{"compound": "A15 vanadium-gallium", "space_group": "Pm-3n", "method": "r²SCANh", "cell parameter a [angstrom]": 4.863, "experiment": "a = 4.818 Å"}
{"compound": "hexagonal zinc sulfide", "method": "r²SCAN+rVV10", "atomization energy per atom [eV/atom]": 3.35, "experiment": "ZnS (zinc blende, F-43m): cohesive energy = 609 kJ/mol, or 3.16 eV per atom"}
{"compound": "cubic perovskite TlMnCl3", "space_group": "Pm-3m", "method": "PBE+U", "E_f [eV/atom]": -1.46}
{"compound": "FeSb2O4", "space_group": "P42/mbc", "method": "rVV10", "remark": "the same as without the splitting, since it is a metal in rVV10", "highest phonon frequency as q → 0 including the nonanalytic term [cm-1]": 612}
{"compound": "orthorhombic beryllium silicon nitride", "space_group": "Pna21", "method": "vdW-DF3-opt2", "C33 [GPa]": 519, "C44 [GPa]": 156, "C66 [GPa]": 184}
{"compound": "D019 lanthanum trialuminide", "method": "revTPSS", "E_f [eV/atom]": -0.44, "experiment": "formation enthalpy = -176 kJ/mol (powder, direct calorimetry)"}
{"compound": "schreibersite (triiron phosphide)", "method": "revPBE+D3", "aggregate shear modulus [GPa]": 91.9, "isotropic modulus of elasticity E [GPa]": 241, "isotropic transverse contraction ratio": 0.310, "C11 [GPa]": 294, "C12 [GPa]": 183, "C13 [GPa]": 148}
{"compound": "VAu2", "space_group": "Cmcm", "method": "HSE06+D3", "spin magnetic moment of V [Bohr magnetons]": 2.31}
{"compound": "EuGa2Se4", "space_group": "Fddd", "method": "r²SCAN+rVV10", "spin magnetic moment of Eu [Bohr magnetons]": 6.90}
{"compound": "cobalt antimonate (CoSb2O6)", "space_group": "P42/mnm", "method": "vdW-DF2", "remark": "in its own antiferromagnetic order", "net magnetic moment μ [μB/atom]": 0.00}
{"compound": "YNiSi3", "space_group": "Cmmm", "method": "r²SCANh", "Debye temperature T_D [K]": 590, "experiment": "Debye temperature = 466 K (orthorhombic Cmmm, single crystal, calorimetric, thermal relaxation calorimetry)"}
{"compound": "hcp hafnium", "system": "r²SCAN-relaxed geometry", "method": "RPA", "bulk modulus B_0 [GPa]": 113, "experiment": "bulk modulus = 109 GPa (300 K)"}
{"compound": "rock-salt calcium sulfide", "method": "DFT-r2SCAN", "E_f [eV/atom]": -2.47, "experiment": "formation enthalpy = -480 kJ/mol, or -2.5 eV/atom (298 K)"}
{"compound": "stibnite antimony trisulfide", "method": "DFT-PBE", "E_f [eV/atom]": -0.26, "experiment": "formation enthalpy = -36 kcal/mol (298 K)"}
{"compound": "CdI2-type cobalt(II) iodide", "method": "r²SCAN+U+rVV10", "atomic volume [A^3/atom]": 31.3}
{"compound": "scheelite lithium gadolinium fluoride", "system": "r²SCAN-relaxed geometry", "method": "DFT-HSE06", "remark": "on the structure from r²SCAN, of the electrons alone, at long wavelengths", "refractive index n": 1.49, "optical birefringence": 0.0340}
{"compound": "spinel ZnGa2O4", "space_group": "Fd-3m", "method": "rev-vdW-DF2", "cell parameter a [angstrom]": 8.404, "experiment": "a = 8.334 Å (spinel, single crystal)"}
{"compound": "β-brass (CuZn)", "space_group": "Pm-3m", "method": "vdW-DF3-opt2", "bulk modulus B_0 [GPa]": 124, "experiment": "bulk modulus = 116 GPa"}
{"compound": "defect chalcopyrite zinc gallium selenide", "method": "DFT-PBEsol", "E_f [eV/atom]": -0.62}
{"compound": "EuZn2P2", "space_group": "P-3m1", "method": "r²SCANh", "Debye temperature T_D [K]": 357}
{"compound": "CuH", "space_group": "P63mc", "method": "B3LYP", "computed band gap [eV]": 1.90}
{"compound": "Cs2HgSn3Se8", "space_group": "P212121", "method": "optB86b-vdW", "E_f [eV/atom]": -0.60}
{"compound": "FeB-type lanthanum monosilicide", "method": "DFT-PBEsol", "cell parameter a [angstrom]": 8.357, "lattice constant b [angstrom]": 3.959, "c [angstrom]": 5.985, "experiment": "a = 8.392, b = 3.999, c = 6.062 Å (X-ray diffraction, on the paper's own axes)"}
{"compound": "Pb4(BO3)2(SO4)", "space_group": "P21/c", "system": "r²SCAN-relaxed geometry", "method": "CAM-B3LYP", "computed band gap [eV]": 7.11, "experiment": "band gap = 4.03 eV (monoclinic)"}
{"compound": "potassium sulfide (K2S)", "space_group": "Fm-3m", "system": "structure relaxed with r2SCAN+rVV10", "method": "PBE0", "computed minimum direct energy gap [eV]": 4.27}
{"compound": "Ba2YGaTe5", "space_group": "Cmc21", "system": "structure relaxed with r2SCAN+rVV10", "method": "G0W0@r²SCAN", "computed minimum direct energy gap [eV]": 1.55, "experiment": "band gap = 1.08 eV (powder, diffuse reflectance)"}
{"compound": "thallium arsenic selenide (Tl3AsSe3)", "space_group": "R3m", "method": "vdW-DF-cx", "cell parameter a [angstrom]": 9.828, "c [angstrom]": 7.053, "experiment": "a = 9.87, c = 7.094 Å (single crystal)"}
{"compound": "L12 LuPt3", "space_group": "Pm-3m", "method": "MACE-MPA-0 (a learned potential that was trained on PBE), at its own relaxed structure and not DFT's", "E_f [eV/atom]": -1.10}
{"compound": "orthorhombic YTiO3", "method": "r²SCAN+D4", "aggregate shear modulus [GPa]": 85.1, "isotropic modulus of elasticity E [GPa]": 223, "isotropic transverse contraction ratio": 0.311, "C11 [GPa]": 324, "C12 [GPa]": 154, "C13 [GPa]": 166}
{"compound": "LaSbS2Br2", "space_group": "P21/c", "method": "HSE06+D3", "E_f [eV/atom]": -1.50}
{"compound": "rubidium graphite (RbC8)", "space_group": "Fddd", "method": "DFT-r2SCAN", "cell parameter a [angstrom]": 4.949, "lattice constant b [angstrom]": 8.572, "c [angstrom]": 22.652, "experiment": "a = 4.95, c = 22.78 Å (on the paper's own axes)"}
{"compound": "EuVO4", "space_group": "I41/amd", "method": "r²SCAN+D3", "E_f [eV/atom]": -2.99}